{"formula": "HfZrTi2Si8", "sg": "Amm2, No. 38", "xc": "PET-OMat-S (machine-learned potential)", "ΔEf [eV per atom]": -0.57}
{"formula": "Re2S3Te", "sg": "P3m1", "xc": "DFT-LDA", "remark": "doubtful: it includes the strain energy of another functional's geometry", "ΔEf [eV per atom]": -0.30}
{"formula": "HgZnSeTe", "sg": "R3m, No. 160", "case": "(0001) biaxial strain, ε∥ = +2.4%, ε⊥ = 0", "xc": "DFT (PBE)", "total energy per atom referenced to zero strain [meV per atom]": 10.09, "average in-plane stress (tensile positive) [GPa]": 2.123}
{"formula": "Sb2RuFeO6", "sg": "C2/m, No. 12", "case": "at a pressure of 20 GPa", "xc": "DFT (PBE)", "distance from Fe to its farthest first-shell neighbor [Å]": 1.919, "volume change [%]": -14.33}
{"formula": "Hf3Mo3C2N4", "sg": "P-3m1, No. 164", "xc": "DFT (PBEsol)", "ΔEf [eV per atom]": -0.55}
{"formula": "Hg4SSeTe2", "sg": "P4/mmm", "case": "on the lattice of Cd4SSeTe2", "xc": "DFT (PBE)", "N(E) within ~0.2 eV of EF [states/eV per atom]": 0.543}
{"formula": "GeSSe", "sg": "P3m1, No. 156", "xc": "PBE+D3(BJ)", "remark": "without LO-TO splitting", "highest-frequency Γ mode without LO–TO splitting [1/cm]": 376}
{"formula": "SnSe2", "case": "two-dimensional crystal", "xc": "DFT (PBEsol)", "remark": "without LO-TO splitting", "highest-frequency Γ mode without LO–TO splitting [1/cm]": 260}
{"formula": "HfTi2SiO8", "sg": "Pmm2, No. 25", "xc": "DFT (PBE)", "remark": "doubtful: it includes the strain energy of another functional's geometry", "ΔEf [eV per atom]": -3.01}
{"formula": "Bi2TiAlO6", "sg": "Fm-3m, No. 225", "case": "at a pressure of 3 GPa", "xc": "revTPSS", "remark": "doubtful", "N(E) within ~0.2 eV of EF [states/eV per atom]": 0.323}
{"formula": "Ba4Fe6ReO16", "sg": "C2, No. 5", "xc": "PBE+U", "ΔEf [eV per atom]": -2.25}
{"formula": "SrCaFe4O8", "sg": "Imm2", "xc": "PBE+U", "volume per atom [Å³/atom]": 14.3}
{"formula": "MnWO4", "sg": "P2/c, No. 13", "case": "+3% (100) biaxial strain", "xc": "r²SCAN+rVV10", "remark": "doubtful", "CBM effective mass [m_e]": 2.28}
{"formula": "wurtzite GaP", "sg": "P63mc", "xc": "r2SCAN meta-GGA", "remark": "doubtful: it includes the strain energy of another functional's geometry", "relative energy vs. the sphalerite-type polymorph [meV per atom]": 9.47}
{"formula": "SrHfZn2", "sg": "P4/mmm", "case": "+1% uniaxial strain along [001]", "xc": "DFT (PBE)", "volume per atom [Å³/atom]": 22.6}
{"formula": "MoWO6", "sg": "P4mm, No. 99", "xc": "HSE06 hybrid DFT", "theoretical lowest direct bandgap [eV]": 1.196}
{"formula": "Ba2TiMnO6", "sg": "P4/mmm, No. 123", "xc": "RPBE", "remark": "not the ground state", "theoretical VBM–CBM gap [eV]": 0.00}
{"formula": "SrAl2SnO6", "sg": "P4/mmm", "xc": "PET-OMAD-S (machine-learned potential)", "volume per atom [Å³/atom]": 10.2}
{"formula": "YGaAlN3", "sg": "P1, No. 1", "xc": "DFT (PBEsol)", "mass per unit volume [g cm⁻³]": 4.952, "average distance from each atom to its closest neighbor [Å]": 1.962, "lattice parameter a [Å]": 5.809, "length of lattice vector b [Å]": 5.858, "cell parameter along the c axis [Å]": 10.33}
{"formula": "MgGeN2", "sg": "R-3m, No. 166", "case": "+2% (0001) biaxial strain", "xc": "vdW-DF-C09", "theoretical lowest direct bandgap [eV]": 2.083, "measured": "MgGeN2 (Pna21): band gap = 4.28 eV (film, optical transmittance)"}
{"formula": "tetragonal SrRuO3", "sg": "I4/mcm, No. 140", "case": "+1% axial strain in the [001] direction", "xc": "DFT (PBE)", "N(E) within ~0.2 eV of EF [states/eV per atom]": 0.440, "spin polarization near the Fermi level [%]": -33.63, "maximum atom-resolved spin moment [μB]": 1.303, "total energy per atom referenced to zero strain [meV per atom]": 0.854, "uniaxial stress (+ tensile, − compressive) [GPa]": 2.124, "measured": "unstrained SrRuO3 (Pnma): ordered moment = 1.4 μB (for Ru, neutron powder diffraction)"}
{"formula": "BaLaGaO4", "sg": "I4mm, No. 107", "case": "-1.5% axial strain in the [001] direction", "xc": "DFT (PBE)", "static relative permittivity": 71.4}
{"formula": "Li6SbBi", "sg": "R-3m, No. 166", "case": "+1% (0001) biaxial strain", "xc": "HSE06@PBE", "theoretical VBM–CBM gap [eV]": 0.94}
{"formula": "Mo2PtAg", "sg": "Pmm2", "case": "+1% uniaxial strain along [001]", "xc": "PET-OMAD-S (machine-learned potential)", "volume per atom [Å³/atom]": 15.3}